First-principles data

| crystal | symmetry | functional | calculated energy band gap [eV] | experimental value |
|---|---|---|---|---|
| Cu(NH3)2(C2N3)2 | P21/c, no. 14 | HSE06 hybrid DFT | 3.87 | - |
| Sn2O3 | R-3 | HSE06 hybrid DFT | 3.27 | - |
| Ba3SnO5 | I4/mcm | r2SCAN meta-GGA | 1.94 | - |
| Si2Se | Cmcm, no. 63 | HSE06 hybrid DFT | 0.51 | - |
| Mn5Si3O12 | C2/c | HSE06 hybrid DFT | 2.76 | - |
| Sc3Si5 | P-62m, no. 189 | r²SCAN+rVV10 | 0.00 | - |
| Ba15SrSn8O32 | Cm, no. 8 | r²SCANh | 4.38 | - |
| Mg2Sn3O8 | P63mc, no. 186 | G0W0 with spin-orbit coupling | 4.70 | - |
| Sn2P2Se6 | Pc, no. 7 | HSE06 hybrid DFT | 2.00 | band gap 2.0 eV (77 K) |
| BiZrO4 | P-1 | HSE06 hybrid DFT | 2.26 | - |
| Ga2Ge2O7 | C2/c, no. 15 | HSE06 hybrid DFT | 4.72 | - |
| Mg4HgS5 | R3m, no. 160 | HSE06 hybrid DFT | 2.28 | - |